Calculations on orthorhombic magnesium diboride (MgB2) [Cmmm] with r2SCAN meta-GGA yield a V/N of 9.5 Å^3/atom. In experiments on MgB2 (P6/mmm), the volume is 9.68 Å³/atom (diffraction).
Calculations on substitutional copper on the nickel site (CuNi) in tetragonal Ni2YSi2 [I4/mmm] (x_Cu = 10%) with DFT (PBEsol) yield an electronic DOS in a window of about ±0.4 eV centered on the Fermi energy of 0.549 states/eV per atom.
Calculations on the (100) surface of orthorhombic TaVSe4 [Cmmm] (d_slab = 8.7 Å) with DFT (PBEsol) yield a magnetic moment of 0.29 Bohr magnetons per atom.
Calculations on the (010) surface of orthorhombic WGeSi [Cmcm] (d_slab = 4.0 Å) with DFT (PBE) yield a work function φ of 4.39 eV.
Calculations on the (11-20) surface of Pb2TeS [R-3m] (10.9 Å film) with optB88-vdW (remark: doubtful: it includes the strain energy of another functional's geometry) yield an E_surf of 0.53 J/m^2.
With DFT-LDA, we obtain for the (100) surface of monoclinic Zn4MgO5 [C2/m] (d_slab = 13.0 Å) a conduction band minimum below the vacuum level of 5.00 eV. Experiment gives Zn0.8Mg0.2O (P63mc) an electron affinity of 3.7 eV (film, UPS and UV-vis Tauc gap).
With DFT (PBE), we obtain for the (110) surface of monoclinic CuNiSe2S2 [P2/m] (d_slab = 11.6 Å) an electronic DOS in a window of about ±0.2 eV centered on the Fermi energy of 0.584 states/eV per atom.
With DFT (PBEsol), we obtain for the (0001) surface of rhombohedral silver (Ag) [R-3m] (d_slab = 21.3 Å) (remark: doubtful) a work function φ of 4.66 eV. Experimentally, Ag (Fm-3m) has a work function of 4.64 eV.